First-principles data

* monoclinic HfO4W (P2/c): HSE06 computed band gap 1.3 eV
* LiCaAsO4 (Cmcm): HSE06 computed minimum direct band gap 5.60 eV
* LaMoN3 (R3c): G0W0 with the Wannier-Mott model (from r2SCAN) (remark: estimated for the indirect exciton, with the direct one at 2.22 eV, and with the binding by the Wannier-Mott model) computed optical energy gap from BSE on top of G0W0 1.85 eV
* monoclinic C6F8 (P21/c), (001)-oriented surface: r2SCAN+D4 surface formation energy 0.1 J m-2
* CaMo2O4 (Fd-3m): spin-polarised G0W0@HSE06 height of the lowest empty d state above the conduction band bottom from one-shot GW on top of HSE06 0.20 eV
* orthorhombic CoNi2Ta (Pmmn): r2SCAN site magnetic moment (max.) 1.39 μB, μ0M 0.00 T, absolute spin polarisation at the Fermi level 0.00 %, energy gain of the FM state over the most stable alternative spin configuration -84 meV per magnetic atom
* cubic F3MgNa: r2SCAN+rVV10 shear modulus μ 50 GPa, Young modulus 124 GPa; vs experiment: F3MgNa (Pnma): shear modulus = 46.7 GPa (single crystal, Brillouin spectroscopy)
* orthorhombic K2MoS4 (Pnma): HSE06 computed minimum direct band gap 2.09 eV
* tetragonal Al2GeSe (I-42d): r2SCAN bulk modulus K 63 GPa
* chalcopyrite ZnSiAs2 (I-42d): r2SCAN+rVV10 bulk modulus K 80 GPa
* Ta2O5 (Pnma): r2SCAN bulk modulus K 118 GPa
* orthorhombic BaLa2O4 (Pnma), (001)-oriented surface: r2SCAN surface formation energy 0.7 J m-2